Computed values

formula  symmetry  theory  result  lab value
antifluorite Mg$_{2}$Ge  Fm$\bar{3}$m  r²SCAN  Voigt–Reuss–Hill shear modulus 50.09 GPa; Young's modulus (Voigt–Reuss–Hill average) 116.0 GPa; stiffness matrix element C11 125.2 GPa; stiffness matrix element C12 22.30 GPa; stiffness matrix element C44 49.20 GPa  shear modulus 46.9 GPa (single crystal, isotropic average of measured single-crystal elastic constants), C11 117.9 GPa (sound velocities), C12 23 GPa (single crystal, 298 K, adiabatic), C44 46.5 GPa
cubic Na$_{2}$TaBiO$_{6}$ (sodium tantalum bismuth oxide)  Fm$\bar{3}$m  MACE-MPA-0 (machine-learned potential)  Voigt–Reuss–Hill shear modulus 82.00 GPa; Young's modulus (Voigt–Reuss–Hill average) 205.4 GPa; stiffness matrix element C11 313.3 GPa; stiffness matrix element C12 50.60 GPa; stiffness matrix element C44 59.25 GPa; ν (Hill average) 0.252  -
hexagonal FrCdCl$_{3}$ (francium cadmium chloride)  P6$_{3}$/mmc  PBEsol  Voigt–Reuss–Hill shear modulus 4.16 GPa; Young's modulus (Voigt–Reuss–Hill average) 11.38 GPa; stiffness matrix element C11 25.69 GPa; stiffness matrix element C12 9.38 GPa; stiffness matrix element C13 5.57 GPa  -
tetragonal K$_{2}$MgHfTe$_{4}$ (potassium magnesium hafnium telluride)  I$\bar{4}$2m  PET-OMAD-S (machine-learned potential)  Voigt–Reuss–Hill shear modulus 9.95 GPa; Young's modulus (Voigt–Reuss–Hill average) 25.40 GPa; stiffness matrix element C11 31.11 GPa; stiffness matrix element C12 10.21 GPa; stiffness matrix element C13 9.08 GPa; stiffness matrix element C33 56.81 GPa  -
trigonal intermetallic SrYAu$_{2}$Ga$_{2}$  P$\bar{3}$m1  PET-OMat-S (machine-learned potential)  Voigt–Reuss–Hill shear modulus 28.93 GPa; Young's modulus (Voigt–Reuss–Hill average) 74.89 GPa; stiffness matrix element C11 131.2 GPa; stiffness matrix element C12 53.17 GPa; stiffness matrix element C13 31.51 GPa; stiffness matrix element C33 77.81 GPa  -
tetragonal LaCoBN  P4/nmm  PBEsol  Voigt–Reuss–Hill shear modulus 79.00 GPa; Young's modulus (Voigt–Reuss–Hill average) 206.5 GPa; stiffness matrix element C11 264.9 GPa; stiffness matrix element C12 153.2 GPa; stiffness matrix element C13 119.6 GPa; stiffness matrix element C33 290.9 GPa  -
tetragonal Sn$_{2}$GeSi  P$\bar{4}$m2  PBEsol  Voigt–Reuss–Hill shear modulus 33.17 GPa; Young's modulus (Voigt–Reuss–Hill average) 83.18 GPa; stiffness matrix element C11 104.5 GPa; stiffness matrix element C12 24.91 GPa; stiffness matrix element C13 40.12 GPa; stiffness matrix element C33 87.80 GPa  -
trigonal V$_{3}$Re$_{2}$WP$_{6}$ (vanadium rhenium tungsten phosphide)  P$\bar{3}$1m  SevenNet-l3i5 (machine-learned potential)  Voigt–Reuss–Hill shear modulus 82.69 GPa; Young's modulus (Voigt–Reuss–Hill average) 219.5 GPa; maximum phonon frequency at Γ (simulation cell) 425.5 cm-1; mixing energy relative to VWP$_{2}$ and VReP$_{2}$ in the P$\bar{3}$m1 structure 2.571 meV per atom; ν (Hill average) 0.327; isotropic aggregate V$_{P}$ 5.910 km/s  -
monoclinic SnLa$_{2}$TiO$_{6}$ (tin lanthanum titanium oxide)  P2$_{1}$/c  SevenNet-l3i5 (machine-learned potential)  Voigt–Reuss–Hill shear modulus 41.98 GPa; Young's modulus (Voigt–Reuss–Hill average) 113.1 GPa; ν (Hill average) 0.347; isotropic aggregate V$_{P}$ 5.384 km/s; transverse acoustic velocity v$_{T}$ in polycrystalline form 2.607 km/s; Θ$_{D}$ (elastic) 357.5 K  -
rhombohedral In$_{7}$P$_{5}$Sb$_{2}$  R3m  PET-MAD-S 1.6 (machine-learned potential)  Voigt–Reuss–Hill shear modulus 26.05 GPa; Young's modulus (Voigt–Reuss–Hill average) 67.80 GPa; stiffness matrix element C11 94.81 GPa; stiffness matrix element C12 39.32 GPa; stiffness matrix element C13 33.74 GPa; stiffness matrix element C33 109.2 GPa  -
monoclinic InGa$_{4}$As$_{4}$Sb  Cm  PET-OMAD-S (machine-learned potential)  Voigt–Reuss–Hill shear modulus 31.66 GPa; Young's modulus (Voigt–Reuss–Hill average) 80.24 GPa; ν (Hill average) 0.267; H$_{V}$ (empirical estimate) 4.781 GPa; isotropic aggregate V$_{P}$ 4.277 km/s; transverse acoustic velocity v$_{T}$ in polycrystalline form 2.411 km/s  -
tetragonal intermetallic AgNi$_{4}$Zn$_{5}$  P4/mmm  MACE-MPA-0 (machine-learned potential)  Voigt–Reuss–Hill shear modulus 32.71 GPa; Young's modulus (Voigt–Reuss–Hill average) 89.94 GPa; stiffness matrix element C11 167.8 GPa; stiffness matrix element C12 80.35 GPa; stiffness matrix element C13 117.2 GPa; stiffness matrix element C33 120.1 GPa  -